HSE06 run on Al2CO (space group Pmc21) finished: calculated E_g = 3.6 eV
rev-vdW-DF2 run on (NS2F4)(BrF2) (space group P1) finished: calculated E_g = 2.7 eV
r²SCAN+U run on AlGeMoO₆ (space group Cmmm) finished: calculated E_g = 1.3 eV
DD-RSH-CAM with spin-orbit coupling run on defect chalcopyrite HgIn₂Se₄ finished: calculated E_g = 1.6 eV; vs lab value: band gap 1.45 eV
HSE06 run on CsRbO (space group P2/m) finished: calculated E_g = 1.7 eV
HSE06 run on Rb2PdI5 (space group C2/m) finished: calculated E_g = 0.6 eV
r2SCAN run on CsAuO₂ (space group Cmcm) finished: calculated E_g = 2.0 eV
DD-r²SCANH with spin-orbit coupling run on KTlF₄ (space group I4₁/a) finished: calculated E_g = 7.1 eV
HSE06 run on Sm₂Th₃O₉ (space group I-4m2) (remark: 4f levels left out) finished: calculated E_g = 4.2 eV
HSE06 run on LuGaS2 (space group P63/mmc) finished: calculated E_g = 1.4 eV
HSEsol run on PtPS (space group P2₁/c) finished: calculated E_g = 1.5 eV
r²SCAN+rVV10 run on CsCeCuS3 (space group Cmcm) finished: calculated E_g = 0.8 eV
r2SCAN run on UAuSb₂ (space group P4/nmm) finished: calculated E_g = 0.0 eV
HSE06 run on Ta₃I₇ (space group Cmce) finished: calculated E_g = 1.2 eV
r2SCAN run on ordered Ba₀.₅Sr₁.₅NbMoO₆ (space group P4/n) finished: calculated E_g = 0.0 eV
r²SCAN+rVV10 run on BaSiH₂ (space group Pnma) finished: calculated E_g = 0.0 eV